Calculated properties

| crystal | space group | functional | remark | result | observed |
|---|---|---|---|---|---|
| Cs4KCo2F12 | P4/mmm | r2SCAN+U | the magnetic order is undecided | largest atom-resolved magnetic moment 3.12 Bohr magnetons; magnetization 0.16 T; energy advantage of parallel spin alignment over the best alternative arrangement 0.0 meV per magnetic atom | - |
| CoRuP | P$\bar{6}$2m | r2SCAN+rVV10 | - | largest atom-resolved magnetic moment 1.02 Bohr magnetons; magnetization 0.51 T; abs((N_↑ − N_↓)/(N_↑ + N_↓)) at E$_F$ 26 %; energy advantage of parallel spin alignment over the best alternative arrangement 24 meV per magnetic atom | - |
| LuFeF6 | R-3 | r2SCAN+U | - | largest atom-resolved magnetic moment 4.12 Bohr magnetons; magnetization 0.00 T; energy advantage of parallel spin alignment over the best alternative arrangement -2 meV per magnetic atom | - |
| lithium manganese phosphate (LiMnPO$_4$) | Cmcm | r2SCAN+U | - | largest atom-resolved magnetic moment 4.25 Bohr magnetons; magnetization 0.00 T; energy advantage of parallel spin alignment over the best alternative arrangement -15 meV per magnetic atom | LiMnPO4 (olivine, Pnma): ordered moment = 4.29 μB (for Mn) |
| Li$_2$CrHO$_2$ | Imm2 | DFT (r2SCAN) | - | largest atom-resolved magnetic moment 2.19 Bohr magnetons; magnetization 0.00 T; energy advantage of parallel spin alignment over the best alternative arrangement -72.1 meV per magnetic atom | - |
| Li$_2$Fe$_2$(SO$_4$)$_2$F$_3$ | P1 | r2SCAN+U | the magnetic order is undecided | largest atom-resolved magnetic moment 3.99 Bohr magnetons; magnetization 0.06 T; energy advantage of parallel spin alignment over the best alternative arrangement -37.2 meV per magnetic atom | - |
| LuCu$_3$Mn$_4$O$_{12}$ | Im$\bar{3}$ | DFT (r2SCAN) | - | largest atom-resolved magnetic moment 2.70 Bohr magnetons; magnetization 0.62 T; abs((N_↑ − N_↓)/(N_↑ + N_↓)) at E$_F$ 100 %; energy advantage of parallel spin alignment over the best alternative arrangement 34 meV per magnetic atom | - |
| vanadium dioxide (VO$_2$) | Pmn2$_1$ | r2SCAN+U | - | largest atom-resolved magnetic moment 0.82 Bohr magnetons; magnetization 0.39 T | - |